CsO₃Cl (R3m, No. 160), +0.75% biaxial strain parallel to (112̄0) by PBE+D3(BJ) → calculated minimum direct band gap 4.988 eV
AgRbO (I4/mmm, No. 139) by DFT-PBEsol → calculated minimum direct band gap 1.504 eV
SnSiGeO₆ (P1, No. 1), +1.6% biaxial strain parallel to (010) by DFT-PBEsol → calculated minimum direct band gap 3.029 eV
Zn₂MgO₃ (P3m1, No. 156) by HSE06@PBE → calculated minimum direct band gap 2.911 eV; vs experiment: Zn2MgO3 (alloy, P63mc): band gap = 3.99 eV (film, optical transmission)
cubic cesium lead fluoride by DFT-HSE06 → calculated minimum direct band gap 3.754 eV
Ga2Al3P3As2 (Cm) by PBE0@PBE → calculated minimum direct band gap 3.123 eV
InBa₂SbSe₅ (Cmc2₁, No. 36), -3% biaxial strain parallel to (001) by HSE06@PBE → calculated minimum direct band gap 2.144 eV
In3P2As (P3m1), -1% biaxial strain in the (0001) plane by PBE+D3 (remark: doubtful: the gap is so narrow that the bands may be crossed or inverted) → calculated minimum direct band gap 0.099 eV
CdZn3S3Se (R3m) by DFT-PBE → calculated minimum direct band gap 1.548 eV
Ti₅SnN₈ (R3̄m, No. 166) by DFT-PBEsol → calculated minimum direct band gap 0.761 eV
Sn₂Ge₃SiN₈ (C2, No. 5), ε_biax = +3.6% in the (001) plane, all other strains zero by PBE0@PBE → calculated minimum direct band gap 2.441 eV
B6Sb (R-3m) by DFT-PBE → calculated minimum direct band gap 2.414 eV